Calculated properties

Crystal & Space group & Case & Method & Result & measured \\
\hline
YAlO3 & Pnma & - & rVV10 & formation energy -3.53 eV/atom & formation enthalpy -3.7589 eV/atom (perovskite, 298 K) \\
tetragonal CsPb2Br5 & I4/mcm & - & r2SCAN+rVV10, Reuss's bound, as under hydrostatic pressure & bulk modulus 17 GPa & bulk modulus 11.5 GPa (tetragonal layered, high-pressure diffraction) \\
NaAsS2 & P21/c & - & r²SCAN & formation energy -0.72 eV/atom & - \\
rhodium silicide & P2$_1$/c & - & r2SCANh & formation energy -0.94 eV/atom & RhSi (P213): formation enthalpy -122.17 kJ/mol \\
manganese germanium diphosphide & I-42d & - & HSEsol & formation energy -0.29 eV/atom & - \\
lacunar spinel V$_4$AlS$_8$ & F-43m & - & PBE & magnetic moment 0.08 μB/atom & - \\
chalcopyrite AGSe & - & - & r2SCAN+D3 & bulk modulus 60 GPa & bulk modulus 54.8 GPa (chalcopyrite) \\
Ta5Ge3 & I4/mcm & - & revTPSS & volume 16.2 Å³/atom & - \\
SrIn2O4 & Pnma & on the r2SCAN structure & G0W0 from r2SCAN & calculated band gap 3.87 eV & band gap 3.8 eV (orthorhombic, powder, UV-vis diffuse reflectance) \\
rock salt praseodymium arsenide & - & - & HSEsol & formation energy -1.75 eV/atom & formation enthalpy -73.4 kcal/mol (NaCl structure) \\
rubidium cobalt fluoride & Pm-3m & - & B3LYP & spin moment of Co 2.65 μB & RbCoF3 (phase not stated): ordered moment 3 μB (for Co, 4.2 K) \\
scheelite-type SrMoO4 & I41/a & - & B3LYP & formation energy -2.79 eV/atom & formation enthalpy -371.3 kcal/mol (298 K) \\